MgH2 in Fm-3m
functional: GGA-PBE
computed energy gap: 0.0 eV

GeSiC2 in P-4m2, -1.5% biaxial strain in the (001) plane
functional: GFN1-xTB (tight binding)
computed energy gap: 2.1 eV

ordered Hf0.75Ti0.25S0.25Se1.75, 2D sheet, +4% biaxial strain in its plane
functional: LDA
computed energy gap: 0.4 eV

cubic perovskite rubidium lead iodide, on the lattice of CsPbI3
functional: GGA-PBEsol
computed energy gap: 1.1 eV

orthorhombic ordered Zr0.5Ti0.5O2 in Cmmm, no. 65
functional: HSE
computed energy gap: 3.7 eV
observed: Zr0.5Ti0.5O2 (alloy, Pbcn): band gap 3.65 eV (diffuse reflectance at room temperature)

rhombohedral ordered In0.5Al0.5N in R-3m, no. 166, on the lattice of ScAlN2
functional: GW (G0W0@PBE)
computed energy gap: 3.2 eV
observed: In0.5Al0.5N (alloy, wurtzite, P63mc): optical gap 2.56 eV (film, sputtered on sapphire, degenerate n-type 10^20-10^21 cm-3, Burstein-Moss shifted)

orthorhombic potassium monofluorophosphate (K2PO3F) in Pnma, no. 62, +1.2% uniaxial strain along [100]
functional: LDA
computed energy gap: 4.4 eV

cubic YNiSb in F-43m, no. 216
functional: GW (G0W0@PBE)
computed energy gap: 0.9 eV

MoNbAg2Al4 in Pmm2
functional: LDA
computed energy gap: 0.0 eV

Ni3Sn4 in C2/m
functional: LAK
computed energy gap: 0.0 eV
observed: band gap 0 eV (metallic, no gap)

orthorhombic TaTiSiGe in Pmm2, no. 25, on the lattice of ZrTiSiGe
functional: GGA-PBE
computed energy gap: 0.0 eV

tausonite (strontium titanate)
functional: HSE
computed energy gap: 3.3 eV
observed: band gap 3.2 eV (298 K)

monoclinic ordered Mg0.5Cd0.5WO4 in P2, no. 3
functional: optB88-vdW
computed energy gap: 3.0 eV

tetragonal Pb2HfNbO6 in P4/mmm, no. 123, +0.5% uniaxial strain along [001]
functional: GGA-PBE
computed energy gap: 0.0 eV

cubic VCoSi in F-43m, no. 216
functional: HSE
computed energy gap: 1.4 eV

GeSi2 in C2/m, +1.2% uniaxial strain along [100]
functional: PBE0
computed energy gap: 1.7 eV